Calculated properties

- tetragonal CsRbCu2F6 (space group I422): MS-B86bl heat of formation -1.92 eV atom⁻¹
- rhombohedral SrZrNi2Sb2 (space group R3m): SevenNet-0 (machine-learned potential) heat of formation -0.71 eV atom⁻¹
- Mn2Fe3Al4 (space group P-3m1): r2SCAN magnetic moment per atom 1.43 μB/atom
- tetragonal ScAg2O4 (space group I4_1/a), uniaxial [001] strain of +1.5%: LDA (remark: doubtful: the average over energy may be far from the value at the Fermi level itself, and can even change the other way) DOS within ~0.4 eV of EF 0.516 states/eV per atom
- monoclinic WMo6 (space group C2/m), -0.8% (001) biaxial strain: EAM (force field) energy difference ΔE with respect to the unstrained lattice 2.896 meV/atom, mean biaxial stress (tension positive) -3.697 GPa
- rhombohedral phosphorus (space group R-3m), R-3m starting geometry: vdW-DF3-opt2 mean atomic volume 18.0 Å³/atom; vs experiment: P (Cmce): volume = 19.03 Å³/atom (293 K, diffraction)
- rhombohedral Hf2TaSe6 (space group R-3), +0.8% (0001) biaxial strain: r2SCAN+D3(BJ) strain perpendicular to the (0001) plane -0.356 %
- monoclinic TaMo2S4 (space group C2/m), at the lattice parameters of VMo2S4: PBEsol DOS within ~0.2 eV of EF 0.480 states/eV per atom
- orthorhombic BaRuN3 (space group Cmcm): r2SCAN (remark: doubtful) heat of formation -0.40 eV atom⁻¹
- SnHg4S2Te3 (space group I4mm): r2SCAN heat of formation -0.09 eV atom⁻¹
- monoclinic Pb3SnTeSSe2 (space group C2/m): WC (remark: doubtful: it includes the strain energy of another functional's geometry) heat of formation -0.51 eV atom⁻¹
- trigonal Pt2Al3 (space group P-3m1), uniaxial [11-20] strain of +2%: r2SCAN average strain perpendicular to the loading direction -0.530 %
- rhombohedral ScInSe2 (space group R-3m): r2SCAN bulk modulus B0 46 GPa
- trigonal PbMoF6 (space group P312), uniaxial [0001] strain of -3%: LDA largest local magnetic moment (spin contribution) 1.626 Bohr magnetons
- trigonal Fe3Mn2Ni5 (space group P3m1): MACE-MPA-0 (machine-learned potential) single-crystal elastic constant C44 63.47 GPa, Poisson's ratio νH in the Hill approximation 0.306, isotropic aggregate VP 5.702 km/s, transverse elastic wave velocity in the polycrystal 3.016 km/s, θD from the mean sound velocity 449.4 K
- orthorhombic TaNb2WSe8 (space group Pmm2): rev-vdW-DF2 mean atomic volume 21.8 Å³/atom
- tetragonal Au2PBi (space group I-42d): PET-OMAD-S (machine-learned potential) bulk modulus B0 82 GPa
- anorpiment (As2S3) (space group P-1), at 0.5 GPa: rev-vdW-DF2 computed direct band gap 1.731 eV; vs experiment: As2S3 (phase not stated) at ambient pressure: smallest direct gap = 2.9 eV (single crystal, optical absorption and reflectivity)
- monoclinic Cr2AlInSe6 (space group Cm), ferromagnetically ordered: HSE06 magnetic moment per atom 0.60 μB/atom
- monoclinic Hf2SnSe6 (space group C2/m): HSE06 computed energy gap 0.99 eV
- monoclinic Ti2NbMoSe8 (space group Cm), +0.5% (100) biaxial strain: r2SCAN+rVV10 magnetic moment per atom 0.20 μB/atom
- cubic MgTaRu2 (space group Fm-3m): r2SCAN bulk modulus B0 215 GPa
- orthorhombic Ti2VSi3 (space group Amm2), +0.5% (010) biaxial strain: PBEsol mean atomic volume 13.8 Å³/atom
- BaBe2ZnB2O6F2 (space group P-3): HSE06 heat of formation -2.86 eV atom⁻¹